First-principles data

Task: estimate the DFT (LDA) result for rhombohedral YAlSe3 in R32, No. 155 ((0001) in-plane biaxial strain of -3%).
Answer: calculated band gap 0.96 eV

Task: estimate the DFT (LDA) result for tetragonal ScVZn2 in P4/mmm, No. 123 (collinear AFM, moments changing sign from one (100) plane to the next).
Answer: electronic density of states near the Fermi level (within about 0.4 eV) 0.989 states/eV per atom and highest spin magnetic moment among all atomic sites 0.000 μB

Q: What does vdW-DF-C09 give for trigonal SnMoTe4 in P3m1, No. 156?
A: The formation energy from the elements is 0.00 eV atom⁻¹.

Q: What does DFT-PBEsol give for monoclinic Ti4Ni4GeSi3 in Pm, No. 6 (at a pressure of 12 GPa)?
A: The calculated band gap is 0.00 eV.

Task: estimate the BLYP result for hcp elemental tin in P6_3/mmc, No. 194 (at a pressure of 4.5 GPa).
Answer: cell volume per atom 28.4 Å3/atom
In the lab, Sn (I41/amd) at ambient pressure shows a volume of 27.06 Å³/atom (298 K, diffraction).

Task: estimate the EAM (force field) result for ZrTi2 in P6/mmm (+1.5% biaxial strain in the (0001) plane, other dimensions held).
Answer: energy relative to the unstrained structure 6.924 meV per atom and ⟨σ_∥⟩ (tension positive) 3.654 GPa

Q: What does DFT-PBE give for tetragonal Ta2Cu in P4/mmm, No. 123?
A: The crystal density is 13.01 g cm⁻³, the average distance from each atom to its closest neighbor is 2.604 Å, the a-axis length is 4.209 Å, the unit-cell parameter c is 3.067 Å and the average nearest-neighbor distance at the 4-coordinate Ta site is 2.604 Å.

Task: estimate the optB88-vdW result for hexagonal Ti2WMoTe8 in P-6m2, No. 187 (remark: doubtful: it includes the strain energy of another functional's geometry).
Answer: formation energy from the elements -0.34 eV atom⁻¹